First-principles data

Ca2NiWO6 [P21/c] was studied in r²SCAN, where its maximum local spin moment equals 1.685 Bohr magnetons. As measured, it has an ordered moment of 1.94 μB (for Ni, 10 K, neutron powder diffraction).
The (001) surface plane of sodium molybdenum fluoride (NaMoF$_6$) [Fm$\bar{3}$m, cubic] (d$_{slab}$ = 4.2 Å) was studied in GGA-PBEsol, where its maximum local spin moment equals 0.566 Bohr magnetons.
Within HSE, the (11$\bar{2}$0) surface plane of francium chromium selenide (FrCrSe$_2$) [R$\bar{3}$m, rhombohedral] (d$_{slab}$ = 7.7 Å) is found to have a maximum local spin moment of 3.325 Bohr magnetons.
Within HSE, HCoOCl(11$\bar{2}$0) surface [P6$_3$mc, hexagonal] (d$_{slab}$ = 6.6 Å) is found to have a maximum local spin moment of 2.651 Bohr magnetons.
cobalt tin fluoride (CoSnF$_6$) [R$\bar{3}$, rhombohedral] was studied in r²SCAN, where its maximum local spin moment equals 2.708 Bohr magnetons.
Te substituting for Nb in tetragonal YNbO$_4$ (25% Te doping) was studied in B3LYP (remark: doubtful: the cells may differ in a second way, such as a distortion that only some of them made, so their differences needn't come from the stated change), where its maximum local spin moment equals 0.248 Bohr magnetons.
A 2D slab of vanadium tin platinum sulfide (VSn$_2$PtS$_8$) [Cm, monoclinic] (number of layers: 1) was studied in rVV10, where its maximum local spin moment equals 1.035 Bohr magnetons.
The (11-20) surface of Ti2Co3Al2 [R3m] (6.9 Å film) was studied in r²SCAN (remark: doubtful), where its maximum local spin moment equals 1.708 Bohr magnetons.
Within HSE, Se substituting for F in Pb$_2$SO$_4$F$_2$ [C2/c, monoclinic] (1 of 8 replaced) (remark: doubtful: two programs disagree under PBEsol) is found to have a maximum local spin moment of 0.662 Bohr magnetons.
CoAs$_2$O$_6$(11$\bar{2}$0) surface [P$\bar{3}$1m, trigonal] (d$_{slab}$ = 7.2 Å) was studied in HSE (remark: not the ground state), where its maximum local spin moment equals 2.708 Bohr magnetons.
Within TPSS, Cs7Fe4F15 [P21/c] is found to have a maximum local spin moment of 3.661 Bohr magnetons.
Within r²SCAN, W substituting for Ti in GdFeO3-type YTiO$_3$ (1 of 8 replaced) (remark: doubtful: differences from other cells or methods may come from unequal k-meshes, smearings or other settings) is found to have a maximum local spin moment of 1.453 Bohr magnetons.
Within r²SCAN, Ir substituting for Nb in monoclinic AlNbO$_4$ (25% Ir doping) (remark: doubtful: differences from other cells or methods may come from unequal k-meshes, smearings or other settings) is found to have a maximum local spin moment of 0.816 Bohr magnetons.
Within HSE12s, the (001) surface of CuTa2O6 [P-1] (11.9 Å film) (remark: not the ground state) is found to have a maximum local spin moment of 0.841 Bohr magnetons.
Within GGA-PBEsol, a neutral F vacancy in rubidium lithium tin fluoride (RbLiSnF$_6$) [P312, trigonal] (periodic cell with 27 atoms) (remark: doubtful: two programs disagree under PBEsol) is found to have a maximum local spin moment of 0.150 Bohr magnetons.
hafnium vanadium oxide (HfVO$_4$) [C2/m, monoclinic] was studied in vdW-DF-cx, where its maximum local spin moment equals 0.940 Bohr magnetons.
A (10-10) film of Rb2LiCrI6 (about 14 Å thick (on the ordered crystal's own axes), with Cl for the outermost I) was studied in SOGGA, where its maximum local spin moment equals 2.957 Bohr magnetons.
HoSI [Pmmn, orthorhombic] was studied in optPBE-vdW, where its maximum local spin moment equals 3.735 Bohr magnetons.
The (010) surface plane of indium manganese zirconium sulfide (In$_2$MnZr$_2$S$_6$) [C2/m, monoclinic] (d$_{slab}$ = 16.3 Å) was studied in r2SCAN+rVV10 (remark: not the ground state), where its maximum local spin moment equals 4.443 Bohr magnetons.
Within HSE, the (11-20) surface of AuCoO2 [R-3m] (7.2 Å film) is found to have a maximum local spin moment of 2.904 Bohr magnetons.
Within r²SCAN, a neutral C vacancy (5-fold site) in rubidium carbide (RbC) [Pnma, orthorhombic] (periodic cell with 32 atoms) (remark: doubtful: two programs disagree under PBEsol) is found to have a maximum local spin moment of 1.594 Bohr magnetons.
Within HISS, the (001) surface plane of thallium iron bromide (TlFeBr$_4$) [Pnna, orthorhombic] (d$_{slab}$ = 15.2 Å) (remark: not the ground state) is found to have a maximum local spin moment of 4.080 Bohr magnetons.
yttrium zinc manganese oxide (Y$_2$ZnMnO$_6$) [C2/m, monoclinic] was studied in r2SCAN+rVV10, where its maximum local spin moment equals 2.621 Bohr magnetons.
Within r²SCAN, the (100) surface plane of barium vanadium nickel phosphide (BaVNiP$_2$) [I$\bar{4}$m2, tetragonal] (d$_{slab}$ = 3.9 Å) is found to have a maximum local spin moment of 1.238 Bohr magnetons.